First-principles data

Compound	Space group	Theory	Result	expt.
TaP₂	#12	r2SCAN	density 8.435 g cm⁻³; mean distance to the closest neighbouring atom 2.456 angstrom; lattice parameter along the a axis 8.862 angstrom; lattice parameter b 3.292 angstrom; c lattice constant 7.520 angstrom; conventional unit-cell parameter β 119.3 °	density 8.41 g/cm³ (NbAs2 type), a = 8.869, b = 3.269, c = 7.499 Å (single crystal, single-crystal X-ray diffraction, on the paper's own axes)
LaTaAsO	#129	PBEsol	density 9.055 g cm⁻³; mean distance to the closest neighbouring atom 2.505 angstrom; lattice parameter along the a axis 4.014 angstrom; c lattice constant 9.352 angstrom; mean distance between the arsenic site and the 4 closest atoms 2.657 angstrom	-
ordered Al₀.₂₅Ga₀.₇₅N	#8	r2SCAN	density 5.429 g cm⁻³; mean distance to the closest neighbouring atom 1.919 angstrom; lattice parameter along the a axis 11.66 angstrom; lattice parameter b 3.167 angstrom; c lattice constant 5.483 angstrom; conventional unit-cell parameter β 118.0 °	-
Heusler TiPd₂Sn	#225	r2SCAN	density 9.532 g cm⁻³; mean distance to the closest neighbouring atom 2.779 angstrom; lattice parameter along the a axis 6.418 angstrom; mean distance between the titanium site and the 8 closest atoms 2.779 angstrom	a = 6.335 Å (cubic MnCu2Al-type full Heusler, 300 K, powder XRD)
InSbO₄	#216	HSE06	density 2.866 g cm⁻³; mean distance to the closest neighbouring atom 1.866 angstrom; lattice parameter along the a axis 8.865 angstrom; mean distance between the antimony site and the 4 closest atoms 1.839 angstrom	InSbO4 (tetragonal, P42/mnm): density 6.89 g/cm³ (calculated from lattice parameters)
LiAg₂La₃O₆	#12	r2SCAN	density 5.350 g cm⁻³; mean distance to the closest neighbouring atom 2.079 angstrom; lattice parameter along the a axis 6.599 angstrom; lattice parameter b 11.43 angstrom; c lattice constant 6.440 angstrom; conventional unit-cell parameter β 110.0 °	-
Ag₂SiS₃	#36	r2SCAN	density 4.415 g cm⁻³; mean distance to the closest neighbouring atom 2.242 angstrom; lattice parameter along the a axis 11.55 angstrom; lattice parameter b 7.050 angstrom; c lattice constant 6.282 angstrom; average nearest-neighbor distance around Si (CN = 4) 2.151 angstrom	Ag2SiS3 (monoclinic, P21/c): density 4.3988 g/cm³ (calculated from X-ray cell)
Au₆In	#123	r2SCAN	density 15.88 g cm⁻³; mean distance to the closest neighbouring atom 2.822 angstrom; lattice parameter along the a axis 4.037 angstrom; c lattice constant 8.322 angstrom; mean distance between the indium site and the 12 closest atoms 2.946 angstrom	-
Pb4At5I3	Cm	r2SCAN+rVV10	density 7.142 g cm⁻³; mean distance to the closest neighbouring atom 3.270 angstrom; lattice parameter along the a axis 29.88 angstrom; lattice parameter b 4.590 angstrom; c lattice constant 7.942 angstrom; conventional unit-cell parameter β 105.3 °	-
ordered Mg₀.₂₅Cd₀.₂₅Zn₀.₅O	#111	r2SCAN	density 5.370 g cm⁻³; mean distance to the closest neighbouring atom 2.003 angstrom; lattice parameter along the a axis 4.697 angstrom; c lattice constant 4.645 angstrom; mean distance between the oxygen site and the 4 closest atoms 2.030 angstrom	-
In₃AsN₂	#36	r2SCAN	density 6.530 g cm⁻³; mean distance to the closest neighbouring atom 2.253 angstrom; lattice parameter along the a axis 11.39 angstrom; lattice parameter b 6.529 angstrom; c lattice constant 6.119 angstrom; average nearest-neighbor distance around N (CN = 4) 2.183 angstrom	-
B₂PN	#38	r2SCAN+rVV10	density 2.223 g cm⁻³; mean distance to the closest neighbouring atom 1.556 angstrom; average nearest-neighbor distance around N (CN = 3) 1.517 angstrom; average nearest-neighbor distance around P (CN = 3) 1.807 angstrom	-